iron(II) oxide [P6_3mc], lattice parameters set to CoO values / AM05 / mean density of states in a window of roughly ±0.2 eV centred on E_F: 1.214 states/eV per atom / mean Fermi speed: 1.792 10⁵ m/s / spin polarization P close to the Fermi level: -25.56 % / maximum local spin moment: 2.534 Bohr magnetons [measured: FeO (Fm-3m): ordered moment = 4.03 μB (for Fe, for the composition Fe₀.₉₉O, at 8 K, by neutron diffraction, on a powder)]
NaAgIn2Se4 [Aem2] / WC (remark: doubtful: it includes the strain energy of another functional's geometry) / ΔH_f: -0.5 eV/atom
MgHg3Se4 [Amm2] / SevenNet-l3i5 (machine-learned potential) / V/N: 30 Å³ per atom
Cu5Al4 [I4/mmm], -1% uniaxial strain along [100] / WC / mean density of states in a window of roughly ±0.2 eV centred on E_F: 0.327 states/eV per atom
NiPdSn2 [P2_1/m] / r²SCAN / mean density of states in a window of roughly ±0.2 eV centred on E_F: 0.405 states/eV per atom
SrSnTi2O6 [R3], under an applied pressure of 4 GPa / r²SCAN / unit cell dimension a: 5.185 Å / lattice constant c: 17.57 Å / volumetric mass density: 4.849 g/cm3 / mean distance to the closest neighbouring atom: 1.994 Å / mean distance d_avg of the 6 nearest atoms from the Ti site: 1.966 Å
CdZn4S2Se3 [Imm2], (100) biaxial strain, ε = -3% / HSE06 / m_e*: 0.16 m₀
zirconium triselenide [Cmcm], under an applied pressure of 4.5 GPa / HSE06+D3(BJ) (remark: doubtful) / theoretical direct band gap: 0.928 eV
Nb4Ag [I4/m] / PBEsol / compression modulus: 166 GPa
orthorhombic lanthanum tantalate, [001]–[100] shear strain: +1.5% / r²SCAN (remark: doubtful) / m_h* (harmonic average over directions): 2.553 m₀
ScNbO4 [Cmmm] / LDA / m_h* (harmonic average over directions): 2.061 m₀ / Hill shear modulus: 93.59 GPa / E_VRH: 245.8 GPa / Poisson's ratio (Voigt–Reuss–Hill average): 0.313 / longitudinal wave velocity of the polycrystalline aggregate: 8.415 km/s
Sn3Ge2Si3 [P3m1] / MGGAC / mean density of states in a window of roughly ±0.2 eV centred on E_F: 0.115 states/eV per atom
C8H7ClO2Ru [P-1], (001) biaxial strain, ε = +1% / B1WC / theoretical bandgap energy: 4.0 eV
Sn3As4 [P-43m], at 2 GPa / LDA / V/N: 25 Å³ per atom
Ba4Hf3RuO12 [P4/mmm] / PBEsol (remark: doubtful) / ΔH_f: -3.1 eV/atom
Y3Cu4Ge4 [Immm] / r²SCAN / V/N: 17 Å³ per atom
HfZr2S3Se3 [Cm] / PET-OMat-S+D3(BJ) (machine-learned potential) (remark: without LO-TO splitting) / ω_max(Γ): 313 1/cm
ruthenium dioxide [P4_2/mnm], (001) biaxial strain, ε = -1% / PBEsol / theoretical bandgap energy: 0.0 eV [measured: unstrained RuO2 (rutile, P42/mnm): band gap = 0 eV (metallic, no gap)]
Y2Ga2Se [R-3m] / PET-MAD-S 1.6 (machine-learned potential) / ΔH_f: -1.3 eV/atom
C5H5Br5 [P21/c], at 2 GPa / rVV10 / lowest zone-center optical phonon frequency (negative if imaginary): 34.49 1/cm
BaSrSc4O8 [P-31m] / SG4 / single-crystal elastic constant C33: 110.8 GPa / single-crystal elastic constant C44: 33.56 GPa / Poisson's ratio (Voigt–Reuss–Hill average): 0.411
MnRh [Pm-3m] / HSE06 / total magnetic moment per atom: 2.4 μB/atom
HoAs2O4Cl [P4/mmm] / PBEsol / ΔH_f: -1.8 eV/atom
MgVBr6 [R-3], (0001) biaxial strain, ε = -3% / MACE-MPA-0 (machine-learned potential) / V/N: 26 Å³ per atom
PbHgZnSe3 [P3m1] / LDA / theoretical bandgap energy: 0.5 eV
RuPt2AgCu4 [R-3m], +1.5% biaxial strain in the (11-20) plane / PBEsol+DMFT / largest long-lived d-shell local moment in the paramagnetic state: 0.824 Bohr magnetons / largest instantaneous d-shell moment m_inst: 1.687 Bohr magnetons / QP mass enhancement: 1.424
NaCuIn2Se4 [Ama2] / PBEsol+D3(BJ) / ΔE relative to the I-42m configuration: 50.24 meV per atom
CsErCdTe3 [Cmcm], [001] axis strained uniaxially by +0.75% / r²SCAN / total magnetic moment per atom: 0.5 μB/atom
Al5PSb4 [I-4], under an applied pressure of 3 GPa / TASK / theoretical direct band gap: 2.370 eV
C8H32B6CrO2 [P21/c], at 3 GPa / r2SCAN+rVV10 (remark: not the ground state; doubtful: the run may have ended in a false, metastable or unconverged electronic or spin state) / V/N: 7 Å³ per atom [measured: C8H32B6CrO2 (P21/c) at ambient pressure: volume = 8.84 Å³/atom (193 K, diffraction)]
karrooite (MgTi2O5) [Cmcm], +1.8% shear strain between [010] and [100] / PBEsol / m_h* (harmonic average over directions): 1.050 m₀ / ΔE vs. the undeformed cell: 0.585 meV per atom / τ: 0.921 GPa
V6RhGa [Pm-3] / vdW-DF3-opt1 (remark: doubtful: it includes the strain energy of another functional's geometry) / ΔH_f: -0.3 eV/atom